With HSEsol, we obtain for HgPb2S5Sn2 in Cm, no. 8 (biaxial ε∥ = +1.5%, (001) plane) a calculated energy gap of 0.86 eV.

With HSE06, we obtain for AcFeH6Li in P3m1, no. 156 (uniaxial [0001] strain of -1%) an average transverse strain of 0.235 %.

With PET-MAD-S 1.6 (machine-learned potential), we obtain for kesterite-type Cu2S4SiZn a mean atomic volume of 17.9 Å³ per atom. As measured, Cu2S4SiZn (Pmn21) has a volume of 18.26 Å³/atom (296 K, diffraction).

Calculations on Co2Mo3Nb4 in P-3m1, no. 164 with PET-OMat-S (machine-learned potential) yield a Hill-averaged shear modulus GH of 65.50 GPa, a VRH-averaged elastic modulus E of 176.3 GPa, a c11 of 281.6 GPa, a c12 of 145.5 GPa, a c13 of 148.4 GPa and a c33 of 269.3 GPa.

Calculations on Ga4N3P in Cm, no. 8 with HSE06 (remark: doubtful: it includes the strain energy of another functional's geometry) yield an E_form of -0.34 eV atom⁻¹.

With r2SCAN, we obtain for ScV2 in P6/mmm, no. 191 a mean density of states in a window of roughly ±0.2 eV centred on EF of 0.809 states/eV per atom, a mean Fermi speed of 3.193 10⁵ m/s, a Hill-averaged shear modulus GH of 50.58 GPa, a VRH-averaged elastic modulus E of 133.5 GPa, a c11 of 203.8 GPa and a c12 of 105.0 GPa.

With r²SCAN+rVV10, we obtain for CSe2 in Pnma, no. 62 an E_form of 0.68 eV atom⁻¹.

With r2SCAN, we obtain for ZrRuCoGe in P-43m a crystallographic density Dx of 9.203 g cm⁻³, a mean nearest-neighbour distance of 2.639 Å and a unit cell dimension a of 6.160 Å.

Calculations on In6PbSr2 in P-3m1, no. 164 with HSEsol yield a mean density of states in a window of roughly ±0.2 eV centred on EF of 0.403 states/eV per atom.

With PET-OMat-S (machine-learned potential), we obtain for Ir2W in C2/m, no. 12 a mean atomic volume of 15.0 Å³ per atom.

Calculations on In2GaYN4 in Amm2 with PBEsol (remark: doubtful: the gap is so narrow that the bands may be inverted) yield an effective mass of electrons of 0.08 m_0.

With PBEsol, we obtain for LaO9ScY4 in Cm, no. 8 a unit cell dimension a of 13.74 Å, a cell length b of 3.479 Å, a c-axis lattice parameter of 8.555 Å, a crystallographic density Dx of 5.609 g cm⁻³, a mean nearest-neighbour distance of 2.206 Å and a ∠(a, c) of the conventional cell of 98.34 °.

Calculations on C2N4O4S3 in C2/c, no. 15 with HSE06+D3 yield a d_min(O–first shell) of 1.218 Å and a longest O bond length in the first coordination shell of 1.227 Å.

With SevenNet-0 (machine-learned potential), we obtain for CuHgNaSnTe4 in I-4, no. 82 a c44 of 9.58 GPa, a VRH Poisson's ratio of 0.391, a polycrystalline longitudinal elastic wave velocity vl of 2.661 km s⁻¹, a polycrystalline transverse sound velocity of 1.127 km s⁻¹ and a Debye temperature derived from elastic moduli of 115.9 K.

Calculations on BiO2SeY in Cmcm, no. 63 (biaxial ε∥ = +1.2%, (100) plane) with HSE06 yield an effective mass of electrons of 0.58 m_0.

Calculations on Co2SSe2 in R-3m, no. 166 with rev-vdW-DF2 yield a mean atomic volume of 15.9 Å³ per atom.

With HSE06, we obtain for BiTi in P2_13, no. 198 a mean density of states in a window of roughly ±0.2 eV centred on EF of 0.431 states/eV per atom, a Hill-averaged shear modulus GH of 40.47 GPa, a VRH-averaged elastic modulus E of 107.1 GPa, a c11 of 177.9 GPa, a c12 of 61.91 GPa and a c44 of 31.70 GPa.

Calculations on ordered Si0.25Ge0.75 in P-4m2, no. 115 with PET-OMat-S (machine-learned potential) yield a lowest optical-branch frequency at the BZ center (negative for an imaginary mode) of 88.15 cm^-1.

Calculations on YMnCuSb2 in I-4m2 with WC (remark: not the ground state) yield an E_form of -0.28 eV atom⁻¹.

Calculations on S2Se2SnW in R3m, no. 160 (under 1.5 GPa) with MS1 yield a mean density of states in a window of roughly ±0.2 eV centred on EF of 0.135 states/eV per atom.

Calculations on Sb2Te3 in P-3m1, no. 164 (uniaxial [1-100] strain of +2%) with HSE06+D3 yield a mean atomic volume of 33.3 Å³ per atom. When unstrained Sb2Te3 (R-3m) is measured, the volume is 31.24 Å³/atom (diffraction).

Calculations on 21H-CSi (biaxial ε∥ = -2%, (0001) plane) with DD-r²SCANH yield a calculated minimum vertical band gap of 4.077 eV. Experimentally, unstrained CSi (3C, F-43m) has a smallest direct gap of 5.8 eV (X5v-X1c critical point transition, assigned with band calculation, reflectivity).

Calculations on La2O2Ta2TiZn in P-4m2, no. 115 with PBEsol yield a lowest optical-branch frequency at the BZ center (negative for an imaginary mode) of 36.30 cm^-1.

Calculations on ordered MgSe0.125Te0.875 in Pmm2, no. 25 with LAK yield an effective mass of electrons of 0.25 m_0.